Calculated properties

Within DFT (r2SCAN), Ca4MgS5 [Immm, no. 71] is found to have a r2SCAN band gap without spin-orbit coupling of 2.92 eV.
Within DFT (r2SCAN), Rb2K3NaCl6 [C2/m] is found to have a r2SCAN band gap without spin-orbit coupling of 5.71 eV.
Within DFT (r2SCAN), Tl3AsO4 [P63, no. 173] is found to have a r2SCAN band gap without spin-orbit coupling of 2.88 eV.
Within DFT (r2SCAN), C12H8F2N2 [P21/c] is found to have a r2SCAN band gap without spin-orbit coupling of 2.15 eV.
Fr2CuBrCl6 [I4/mmm] was studied in DFT (r2SCAN), where its r2SCAN band gap without spin-orbit coupling equals 0.78 eV.
Rb2HfW3O12 [R-3m, no. 166] was studied in DFT (r2SCAN), where its r2SCAN band gap without spin-orbit coupling equals 3.00 eV.
Sr2Ti4O9F2 [C2/m] was studied in DFT (r2SCAN), where its r2SCAN band gap without spin-orbit coupling equals 3.05 eV.
Cs2RbPaO4 [P2/m, no. 10] was studied in DFT (r2SCAN), where its r2SCAN band gap without spin-orbit coupling equals 2.51 eV.
C18H18O2S2 [P21/c, no. 14] was studied in DFT (r2SCAN), where its r2SCAN band gap without spin-orbit coupling equals 3.18 eV.
Within DFT (r2SCAN), C6H4CaN2O5 [P21/c, no. 14] is found to have a r2SCAN band gap without spin-orbit coupling of 2.94 eV.
Within DFT (r2SCAN), TlGeCl3 [P21/m, no. 11] is found to have a r2SCAN band gap without spin-orbit coupling of 3.51 eV.
BaPd2O3 [I41/amd, no. 141] was studied in DFT (r2SCAN), where its r2SCAN band gap without spin-orbit coupling equals 1.26 eV.
Within DFT (r2SCAN), KAgSiAs2 [Cmme, no. 67] is found to have a r2SCAN band gap without spin-orbit coupling of 0.62 eV.
Within DFT (r2SCAN), Na3Th2NpN6 [C2/m] is found to have a r2SCAN band gap without spin-orbit coupling of 0.82 eV.
Within DFT (r2SCAN), Cs2MgH4 [Pnma, no. 62] is found to have a r2SCAN band gap without spin-orbit coupling of 4.30 eV.
RbZnPO4 [P21] was studied in DFT (r2SCAN), where its r2SCAN band gap without spin-orbit coupling equals 4.49 eV.
As measured, BaTa2O6 (orthorhombic) has a band gap of 4.1 eV. Within DFT (r2SCAN), BaTa2O6 [Pbam, no. 55] is found to have a r2SCAN band gap without spin-orbit coupling of 3.47 eV.
CaAgF3 [Pnma, no. 62] was studied in DFT (r2SCAN), where its r2SCAN band gap without spin-orbit coupling equals 2.72 eV.
In experiments on Hg3AsS4Br (P63mc), the band gap is 2.43 eV (optical absorption). Within DFT (r2SCAN), Hg3AsS4Br [P63mc] is found to have a r2SCAN band gap without spin-orbit coupling of 1.80 eV.
Within DFT (r2SCAN), SrAlH4I [C2/m, no. 12] is found to have a r2SCAN band gap without spin-orbit coupling of 3.89 eV.
In experiments on As2Te2Se (amorphous), the optical gap is 0.89 eV (optical absorption edge). As2Te2Se [R-3m, no. 166] was studied in DFT (r2SCAN), where its r2SCAN band gap without spin-orbit coupling equals 0.62 eV.
Experimentally, Na2Ca2(CO3)3 (Amm2) has an optical gap of 6.05 eV (powder, UV cutoff edge in diffuse reflectance). shortite Na2Ca2(CO3)3 was studied in DFT (r2SCAN), where its r2SCAN band gap without spin-orbit coupling equals 5.44 eV.
Sr5Te4S [I4/mmm, no. 139] was studied in DFT (r2SCAN), where its r2SCAN band gap without spin-orbit coupling equals 2.09 eV.
KTaBr6 [F-43m, no. 216] was studied in DFT (r2SCAN), where its r2SCAN band gap without spin-orbit coupling equals 2.03 eV.
C8H18BrLiN2O4 [Fdd2] was studied in DFT (r2SCAN), where its r2SCAN band gap without spin-orbit coupling equals 4.93 eV.
C12H8AgF6N6P [P-1, no. 2] was studied in DFT (r2SCAN), where its r2SCAN band gap without spin-orbit coupling equals 0.53 eV.
Measurements on ZnSe (zincblende, F-43m) find a band gap of 2.67 eV. ZnSe [R3m, no. 160] was studied in DFT (r2SCAN), where its r2SCAN band gap without spin-orbit coupling equals 1.89 eV.
LiNiPaS3 [P21/m, no. 11] was studied in DFT (r2SCAN), where its r2SCAN band gap without spin-orbit coupling equals 0.20 eV.
AgGeF5 [C2/c] was studied in DFT (r2SCAN), where its r2SCAN band gap without spin-orbit coupling equals 2.57 eV.
Within DFT (r2SCAN), RbBrCl2 [R-3m] is found to have a r2SCAN band gap without spin-orbit coupling of 2.55 eV.
Rb3As2Cl9 [P-3m1, no. 164] was studied in DFT (r2SCAN), where its r2SCAN band gap without spin-orbit coupling equals 2.54 eV.
Within DFT (r2SCAN), C14H14Zr [Cc] is found to have a r2SCAN band gap without spin-orbit coupling of 3.63 eV.